DFT results

crystal & space group & system & functional & remark & result & expt. \\
\hline
CsLuS₂O₈ & C2/m & (100)-plane biaxial strain: +0.5% & PBE+D3(BJ) & doubtful & hole conductivity effective mass (directional harmonic mean) 4.038 mₑ & - \\
W3Ge2Si4 & Fmm2 & +0.8% biaxial strain in the (010) plane & GGA-PBEsol & - & average volume per atom 14 Å3/atom & - \\
MoP & P-6m2 & -0.5% biaxial strain in the (0001) plane & GGA-PBEsol & - & density of electronic states g(E) within roughly 0.2 eV on either side of the Fermi level 0.373 states/eV per atom; average Fermi velocity 6.460 10⁵ m/s; strain energy 0.937 meV atom⁻¹; mean in-plane stress σ∥ (positive = tensile) -2.025 GPa & - \\
ordered Cd₀.₇₅Mg₀.₂₅Se₀.₇₅Te₀.₂₅ & P3m1 & - & PET-MAD-S 1.6 (machine-learned potential) & - & average volume per atom 30 Å3/atom & - \\
InGaZnO4 & R3m & - & GGA-PBE & - & lowest optical-branch frequency at the BZ center (negative for an imaginary mode) 85.95 cm⁻¹ & - \\
ordered Sn₀.₂₅Ge₀.₇₅ & P6₃mc & (0001)-plane biaxial strain: -0.5% & r²SCAN & - & average volume per atom 26 Å3/atom & - \\
PdAuSn₈ & C222 & (010)-plane biaxial strain: +1.6% & GGA-PBEsol & - & longest Sn bond length in the first coordination shell 3.051 Å; out-of-plane strain normal to (010) -1.463 % & - \\
CaCu₂O₂ & I4₁/amd & - & LDA & - & computed band gap 1.5 eV & - \\
ordered CrSe₀.₅Te₀.₅ & P3m1 & cell parameters taken from Mn₂SeTe & GGA-PBE & - & density of electronic states g(E) within roughly 0.2 eV on either side of the Fermi level 1.193 states/eV per atom; average Fermi velocity 2.701 10⁵ m/s; max. atomic spin moment ms 3.373 μB & - \\
NaFe₄V₃O₁₂ & P1̄ & - & PBE+U & - & magnetization M 0.0 μB/atom & - \\
β-moly disilicide & P6₂22 & - & r²SCAN & - & E_form -0.4 eV atom⁻¹ & MoSi2 (I4/mmm): formation enthalpy = -132 kJ/mol (298 K, Knudsen effusion) \\
NbTe2 & - & sheet & GGA-PBEsol & - & lowest optical-branch frequency at the BZ center (negative for an imaginary mode) 105.9 cm⁻¹ & - \\